Simulation summary

Formula & Space group & Case & Functional & Remark & Result & measured \\
\hline
Cu$_9$Al$_2$In & Immm & - & PET-OMat-S (machine-learned potential) & - & VRH shear modulus G 33.76 GPa; isotropic Young's modulus in the Voigt–Reuss–Hill (VRH) scheme 92.84 GPa; max. Γ phonon freq. (computed cell) 295.0 cm⁻¹; excess enthalpy over a mechanical mixture of Fm$\bar{3}$m Cu$_3$Al and Fm$\bar{3}$m Cu$_3$In 1.977 meV per atom; Hill-averaged Poisson ratio 0.375; polycrystalline longitudinal sound velocity 4.627 km s⁻¹ & - \\
Ti$_2$CGe & R$\bar{3}$m & neutral carbon interstitial, 28-atom cell, chemical potentials of the pure elements & DFT (PBEsol) & - & defect formation enthalpy ΔH$_f$ 1.58 eV & - \\
FeCo$_2$Pt$_5$Ni$_2$ & P2/m & - & HSE06 hybrid DFT & - & calculated VBM–CBM gap 0.00 eV & - \\
Ti$_5$Sb & Cmmm & (010)-oriented surface, film 6.5 angstroms in thickness & r²SCAN+SOC & - & E$_{surf}$ 2.26 J m-2 & - \\
Pt1 Se4 V1 & - & substitutional tungsten impurity at the vanadium site in a sheet, 1 in 6 & HSEsol & doubtful & calculated largest gap near E$_F$ 0.989 eV; calculated E$_{LUMO}$ − E$_{HOMO}$ 0.989 eV & - \\
ordered Hf$_{0.75}$Zr$_{0.25}$C & Pm$\bar{3}$m & neutral zirconium monovacancy, 32-atom cell, chemical potentials of the pure elements & mBEEF & doubtful: it includes the strain energy of another functional's geometry & defect formation enthalpy ΔH$_f$ 9.24 eV & - \\
W$_2$CoPt & I4/mmm & neutral cobalt monovacancy, 36-atom cell, chemical potentials of the pure elements & r²SCAN+rVV10 & - & defect formation enthalpy ΔH$_f$ 2.43 eV & - \\
Ta$_3$NbV$_2$C$_6$ & P4mm & zirconium incorporated on the vanadium sublattice (site 1 of 2), 1 out of 8 & r²SCAN-L & - & density of electronic states g(E) within roughly 0.4 eV on either side of the Fermi level 0.410 states/eV per atom & - \\
Fr2AgBiI6 & Fm-3m & Ge substituting for Bi, 1 in 4 & HSE06 hybrid DFT & doubtful & substitution energy 1.39 eV & - \\
TiZrCN & R3m & neutral titanium monovacancy, supercell size: 28 atoms & MS2 & - & density of electronic states g(E) within roughly 0.4 eV on either side of the Fermi level 0.197 states/eV per atom & - \\
Ta4AlC3 & P63/mmc & Ag substituting for Al, 16.7% Ag & r2SCAN meta-GGA & - & density of electronic states g(E) within roughly 0.4 eV on either side of the Fermi level 0.250 states/eV per atom & - \\
CrB-type yttrium monosilicide & - & - & r2SCAN meta-GGA & - & a-axis length 4.285 Å; b 10.57 Å; c 3.836 Å; theoretical density 4.472 g/cm³; mean distance to the closest neighbouring atom 2.726 Å; shortest interatomic distance d$_{min}$ 2.494 Å & a = 4.251, b = 10.526, c = 3.826 Å (on the paper's own axes), density 4.54 g/cm³ (BCr type) \\
Ca4Sb2S & I-42d & neutral S vacancy, 28-atom cell & HSE06 hybrid DFT & - & calculated largest gap near E$_F$ 0.832 eV; calculated E$_{LUMO}$ − E$_{HOMO}$ 0.832 eV & - \\
Ni$_3$In & P6$_3$/mmc & aluminum incorporated on the indium sublattice, 1 out of 6 & DFT (PBEsol) & doubtful & total magnetic moment per cell 2.872 Bohr magnetons & - \\
Ba3Bi4O12 & Im-3 & neutral O vacancy, 38-atom cell, from the pure elements & MACE-MPA-0 (machine-learned potential) & - & defect formation enthalpy ΔH$_f$ 0.92 eV & - \\
Mg$_4$B$_{15}$Ge & Cm & middle dopant pair & HSE06 hybrid DFT & - & calculated largest gap near E$_F$ 0.715 eV; calculated E$_{LUMO}$ − E$_{HOMO}$ 0.715 eV & - \\